Computed values

compound & symmetry & system & measured & method & remark & result \\
\hline
wurtzite boron monophosphide & - & +0.8% biaxial strain parallel to (11-20) & BP (F-43m): hole mobility = 500 cm²/(V s) (1e+18 carriers per cm³, 295 K); unstrained BP (F-43m): electron mobility = 40 cm²/(V s) (300 K) & PBEsol on HSE06 bands + spin-orbit coupling & doubtful & directionally averaged electron mobility at 300 K 3368 cm²/(V s); mean electron mobility in the plane of strain at 300 K 3703 cm²/(V s); electron mobility μ⊥ (perpendicular to the strained plane, T = 300 K) 2697 cm²/(V s); Tr(μh)/3 at T = 300 K 2958 cm²/(V s); in-plane averaged hole mobility μh (strained plane, T = 300 K) 1975 cm²/(V s) \\
antifluorite rubidium sulphide & Fm-3m & external pressure of 2 GPa & - & PBEsol on HSE06 bands + spin-orbit coupling & - & directionally averaged electron mobility at 300 K 63.94 cm²/(V s) \\
wurtzite zinc(II) sulfide & P6_3mc & - & ZnS (cubic, F-43m): hole mobility = 10 cm²/(V s) (298 K); ZnS (phase not stated): hole mobility = 10 cm²/(V s) (300 K, high-purity); ZnS (wurtzite, P63mc): electron mobility = 165 cm²/(V s) (along c, drift mobility); ZnS (zincblende, F-43m): electron mobility = 0.014 m²/(V s), or 140 cm²/(V s) (293 K); ZnS (α, wurtzite, P63mc): electron mobility = 165 cm²/(V s) (in the basal plane) & PBEsol on HSE06 bands + spin-orbit coupling & - & directionally averaged electron mobility at 300 K 460.2 cm²/(V s); μe in the basal plane at 300 K 453.3 cm²/(V s); electron mobility parallel to c at 300 K 473.9 cm²/(V s); Tr(μh)/3 at T = 300 K 41.01 cm²/(V s); μh (⊥ c, 300 K) 46.14 cm²/(V s); mobility of holes in the c direction at 300 K 30.74 cm²/(V s) \\
In2AlN3 & P-3m1 & -2.4% uniaxial strain along [0001] & - & PBEsol on HSE06 bands + spin-orbit coupling & - & directionally averaged electron mobility at 300 K 1314 cm²/(V s); electron mobility μe in the loading direction at T = 300 K 1373 cm²/(V s); μn (⊥ stress, avg., 300 K) 1284 cm²/(V s); Tr(μh)/3 at T = 300 K 74.81 cm²/(V s); μh along the stress axis at 300 K 111.3 cm²/(V s); mean transverse hole mobility μh (⊥ loading axis, T = 300 K) 56.55 cm²/(V s) \\
zinc-blende cadmium(II) selenide & - & - & electron mobility = 500 cm²/(V s) (β, single crystal, 300 K, largest measured, nearly pure), hole mobility = 10 cm²/(V s) (zincblende, intrinsic) & PBEsol on HSE06 bands + spin-orbit coupling & - & directionally averaged electron mobility at 300 K 754.6 cm²/(V s); mean electron mobility in the plane of strain at 300 K 754.6 cm²/(V s); electron mobility μ⊥ (perpendicular to the strained plane, T = 300 K) 754.6 cm²/(V s); Tr(μh)/3 at T = 300 K 49.93 cm²/(V s); in-plane averaged hole mobility μh (strained plane, T = 300 K) 49.93 cm²/(V s); out-of-plane hole mobility at 300 K (normal to the strain plane) 49.93 cm²/(V s) \\
ordered Ga0.5Al0.5P & P-4m2 & -2% biaxial strain parallel to (001) & - & PBEsol on HSE06 bands + spin-orbit coupling & doubtful & directionally averaged electron mobility at 300 K 248.8 cm²/(V s); mean electron mobility in the plane of strain at 300 K 189.7 cm²/(V s); electron mobility μ⊥ (perpendicular to the strained plane, T = 300 K) 367.1 cm²/(V s) \\
ordered Ge0.5Si0.5C & P-4m2 & uniaxially strained by +0.5% along [001] & - & PBEsol on HSE06 bands + spin-orbit coupling & doubtful & directionally averaged electron mobility at 300 K 1315 cm²/(V s); electron mobility μe in the loading direction at T = 300 K 1962 cm²/(V s); μn (⊥ stress, avg., 300 K) 991.2 cm²/(V s); Tr(μh)/3 at T = 300 K 384.1 cm²/(V s); μh along the stress axis at 300 K 378.1 cm²/(V s); mean transverse hole mobility μh (⊥ loading axis, T = 300 K) 387.1 cm²/(V s) \\
wurtzite carborundum & - & +3% biaxial strain parallel to (10-10) & unstrained SiC (4H, P63mc): hole mobility = 120 cm²/(V s) (300 K); unstrained SiC (α, 6H, P63mc): electron mobility = 400 cm²/(V s) (298 K) & PBEsol on HSE06 bands + spin-orbit coupling & - & directionally averaged electron mobility at 300 K 1404 cm²/(V s); mean electron mobility in the plane of strain at 300 K 1537 cm²/(V s); electron mobility μ⊥ (perpendicular to the strained plane, T = 300 K) 1139 cm²/(V s); Tr(μh)/3 at T = 300 K 415.7 cm²/(V s); in-plane averaged hole mobility μh (strained plane, T = 300 K) 205.3 cm²/(V s); out-of-plane hole mobility at 300 K (normal to the strain plane) 836.3 cm²/(V s) \\
aluminium nitride & - & -0.5% biaxial strain parallel to (0001) & unstrained AlN (P63mc): electron mobility = 426 cm²/(V s), hole mobility = 14 cm²/(V s) (298 K) & PBEsol on HSE06 bands + spin-orbit coupling & - & directionally averaged electron mobility at 300 K 817.3 cm²/(V s); mean electron mobility in the plane of strain at 300 K 929.3 cm²/(V s); electron mobility μ⊥ (perpendicular to the strained plane, T = 300 K) 593.2 cm²/(V s); Tr(μh)/3 at T = 300 K 61.91 cm²/(V s); in-plane averaged hole mobility μh (strained plane, T = 300 K) 23.50 cm²/(V s); out-of-plane hole mobility at 300 K (normal to the strain plane) 138.7 cm²/(V s) \\
ordered ZnS0.5Te0.5 & P3m1 & - & - & PBEsol on HSE06 bands + spin-orbit coupling & - & directionally averaged electron mobility at 300 K 443.9 cm²/(V s); μe in the basal plane at 300 K 424.2 cm²/(V s); electron mobility parallel to c at 300 K 483.5 cm²/(V s); mean electron mobility in the plane of strain at 300 K 424.2 cm²/(V s); electron mobility μ⊥ (perpendicular to the strained plane, T = 300 K) 483.5 cm²/(V s); Tr(μh)/3 at T = 300 K 153.2 cm²/(V s) \\
C4Si3Ti & P-4m2 & -2% biaxial strain parallel to (001) & - & PBEsol on HSE06 bands + spin-orbit coupling & - & directionally averaged electron mobility at 300 K 50.62 cm²/(V s); mean electron mobility in the plane of strain at 300 K 41.80 cm²/(V s); Tr(μh)/3 at T = 300 K 280.5 cm²/(V s); in-plane averaged hole mobility μh (strained plane, T = 300 K) 251.1 cm²/(V s); out-of-plane hole mobility at 300 K (normal to the strain plane) 339.2 cm²/(V s) \\
zinc-blende AlAs & F-43m & -0.8% biaxial strain in the (110) plane & unstrained AlAs (cubic, F-43m): electron mobility = 180 cm²/(V s) (300 K); unstrained AlAs (zincblende, F-43m): hole mobility = 105 cm²/(V s) & PBEsol on HSE06 bands + spin-orbit coupling & - & directionally averaged electron mobility at 300 K 488.5 cm²/(V s); mean electron mobility in the plane of strain at 300 K 399.8 cm²/(V s); electron mobility μ⊥ (perpendicular to the strained plane, T = 300 K) 666.0 cm²/(V s); Tr(μh)/3 at T = 300 K 260.3 cm²/(V s); in-plane averaged hole mobility μh (strained plane, T = 300 K) 333.9 cm²/(V s); out-of-plane hole mobility at 300 K (normal to the strain plane) 113.1 cm²/(V s) \\